{"compound": "cubic Laves phase Pt2Nd", "method": "RPBE", "formation enthalpy [eV atom⁻¹]": -1.02, "expt.": "formation enthalpy -293.8 kJ/mol (powder, direct synthesis calorimetry)"}
{"compound": "antifluorite K2Se", "method": "BLYP", "unit-cell edge length a [Å]": 7.858, "expt.": "a = 7.68 Å (fluorite, X-ray diffraction)"}